First-principles data

In the lab, Ta (P-421m) shows a volume of 18.44 Å³/atom (295 K, diffraction).
Task: estimate the PET-MAD-S 1.6 (machine-learned potential) result for Ta in No. 223.
Answer: volume 18.4 Å³/atom

Task: estimate the SCAN result for MgPb2SnS4 in No. 10 (+2.4% uniaxial strain along [100]).
Answer: volume 23.9 Å³/atom

Q: What does r2SCAN give for Ge4AsP3 in No. 107 (at 6 GPa)?
A: The volume is 17.3 Å³/atom.

Q: What does MACE-MPA-0 (machine-learned potential) give for HfCo2Ga in Fm-3m?
A: The volume is 13.5 Å³/atom.

In the lab, InBi (P4/nmm) shows a volume of 29.88 Å³/atom (diffraction).
Q: What does MACE-MPA-0 (machine-learned potential) give for InBi in No. 87?
A: The volume is 31.3 Å³/atom.

Q: What does HSE06 give for SrN6 in No. 70 (at 5 GPa)?
A: The volume is 13.6 Å³/atom.

Task: estimate the HSE06 result for Ga3AlAs3Sb in No. 160.
Answer: volume 24.4 Å³/atom

Experiment gives Ba2Hg (I4/mmm) a volume of 44.66 Å³/atom (diffraction).
Task: estimate the MACE-MPA-0 (machine-learned potential) result for Ba2Hg in No. 139.
Answer: volume 46.1 Å³/atom